Calculated properties

Task: estimate the r2SCAN+D3(BJ)-ATM result for NiAs-type magnesium telluride (space group P6<sub>3</sub>/mmc).
Answer: atomic volume 25.9 A^3/atom
As measured, MgTe (P63mc) has a volume of 33.00 Å³/atom (diffraction).

Q: What does DFT-PBEsol give for SrCaGe<sub>2</sub>Se<sub>4</sub> (space group P2/m) (-2.4% equibiaxial strain in (001))?
A: The atomic volume is 24.1 A^3/atom.

Task: estimate the DFT-PBEsol result for Ge<sub>5</sub>SSe<sub>3</sub>Te (space group R3m).
Answer: atomic volume 22.2 A^3/atom

Q: What does PET-OMAD-S (machine-learned potential) give for SrCaAuCu (space group Amm2)?
A: The atomic volume is 25.7 A^3/atom.

Task: estimate the PET-OMat-S (machine-learned potential) result for Tl<sub>3</sub>SbS<sub>3</sub> (space group R3m).
Answer: atomic volume 30.3 A^3/atom

Q: What does r2SCAN+D3(BJ)-ATM give for CsK<sub>4</sub>CuO<sub>2</sub>Se (space group P4/mmm)?
A: The atomic volume is 28.6 A^3/atom.

Q: What does Stillinger-Weber (force field) give for mercuric telluride (HgTe) (space group P4<sub>2</sub>/mnm) (+0.5% equibiaxial strain in (001))?
A: The atomic volume is 36.5 A^3/atom.
Measurements on unstrained HgTe (F-43m) find a volume of 34.01 Å³/atom (diffraction).

Q: What does HSE06+D3(BJ) give for HfZr<sub>2</sub>S<sub>5</sub>Se (space group P3m1)?
A: The atomic volume is 21.6 A^3/atom.

Q: What does SCAN+rVV10 give for Sn<sub>2</sub>Pb<sub>3</sub>Se<sub>6</sub> (space group C2)?
A: The atomic volume is 29.4 A^3/atom.

Task: estimate the r2SCAN+D3(BJ) result for Fr<sub>2</sub>Cs<sub>2</sub>CuBr<sub>3</sub> (space group Cmmm).
Answer: atomic volume 49.2 A^3/atom

Task: estimate the MACE-MPA-0 (machine-learned potential) result for Heusler MnCo<sub>2</sub>Si (space group Fm-3m) (+4.5% equibiaxial strain in (110)).
Answer: atomic volume 11.7 A^3/atom
In the lab, unstrained MnCo2Si (Fm-3m) shows a volume of 11.09 Å³/atom (diffraction).

Task: estimate the DFT-r2SCAN result for Ca<sub>3</sub>GaO (space group Pm-3m) (-1.6% equibiaxial strain in (001)) (remark: doubtful: the k-mesh, or the interpolation on it, may be too coarse).
Answer: atomic volume 21.4 A^3/atom

Task: estimate the DFT-r2SCAN result for Sr<sub>2</sub>CdAsSb (space group Cmc2<sub>1</sub>) (+0.5% equibiaxial strain in (010)).
Answer: atomic volume 31.7 A^3/atom

Task: estimate the PET-OMAD-S (machine-learned potential) result for Ca<sub>2</sub>Pt<sub>3</sub>Ag (space group R-3m).
Answer: atomic volume 18.8 A^3/atom

Task: estimate the PET-OMat-S (machine-learned potential) result for Tl<sub>2</sub>ZrCl<sub>4</sub>IBr (space group Cm) (+4.5% equibiaxial strain in (001)).
Answer: atomic volume 36.2 A^3/atom

Q: What does DFT-HSE06 give for CuAuCdSiTe<sub>4</sub> (space group I-4)?
A: The atomic volume is 29.5 A^3/atom.

Task: estimate the DFT-PBEsol result for CuIr<sub>3</sub> (space group Cmmm).
Answer: atomic volume 13.6 A^3/atom

Task: estimate the DFT-PBEsol result for ordered AlSb<sub>0.625</sub>As<sub>0.375</sub> (space group R3).
Answer: atomic volume 24.2 A^3/atom

Q: What does PET-OMAD-S+D3(BJ) (machine-learned potential) give for BeZn4S5 (space group I-4m2) (-1.2% biaxial strain in the (001) plane)?
A: The atomic volume is 17.5 A^3/atom.

Task: estimate the BEEF-vdW result for YAuGe (space group P63mc).
Answer: atomic volume 21.5 A^3/atom
Measurements on it find a volume of 20.52 Å³/atom (diffraction).

Task: estimate the PET-OMat-S (machine-learned potential) result for BaPt<sub>2</sub>Au<sub>3</sub> (space group Cmmm).
Answer: atomic volume 21.5 A^3/atom

Q: What does SevenNet-0+D3(BJ) (machine-learned potential) give for KRbAsOF<sub>5</sub> (space group Imm2)?
A: The atomic volume is 16.6 A^3/atom.

Q: What does DFT-r2SCAN give for Cs2As2TeSSe4 (space group P1)?
A: The atomic volume is 36.4 A^3/atom.

Task: estimate the DFT-HSE06 result for Li<sub>3</sub>TaSe<sub>4</sub> (space group P-43m).
Answer: atomic volume 31.1 A^3/atom

Q: What does PET-OMat-S (machine-learned potential) give for MoSi2-type Ti<sub>2</sub>Pd (space group I4/mmm) (-3% equibiaxial strain in (100))?
A: The atomic volume is 15.8 A^3/atom.
In the lab, unstrained Ti2Pd (I4/mmm) shows a volume of 16.00 Å³/atom (diffraction).

Task: estimate the DFT-r2SCAN result for Y2CSe (space group R-3m).
Answer: atomic volume 20.2 A^3/atom

Q: What does DFT-HSE06 give for RbZnAs (space group P4/nmm)?
A: The atomic volume is 26.7 A^3/atom.

Q: What does PET-OMAD-S (machine-learned potential) give for In<sub>7</sub>P<sub>4</sub>Sb<sub>3</sub> (space group R3m)?
A: The atomic volume is 29.1 A^3/atom.

Task: estimate the r2SCAN+D3(BJ)-ATM result for dicalcium stannate (Ca<sub>2</sub>SnO<sub>4</sub>) (space group Pbam).
Answer: atomic volume 12.9 A^3/atom
Measurements on it find a volume of 13.02 Å³/atom (diffraction).

Q: What does DFT-HSE06 give for Sc<sub>2</sub>HfTe<sub>4</sub> (space group Cmmm) (+2% equibiaxial strain in (001))?
A: The atomic volume is 28.5 A^3/atom.

Task: estimate the MACE-MPA-0 (machine-learned potential) result for L10 CoPt (space group P4/mmm).
Answer: atomic volume 13.5 A^3/atom
When CoPt (P4/mmm) is measured, the volume is 13.34 Å³/atom (diffraction).

Q: What does OFR2 give for ordered In<sub>0.4</sub>Al<sub>0.6</sub>P (space group I-4m2) (under 3 GPa pressure)?
A: The atomic volume is 21.5 A^3/atom.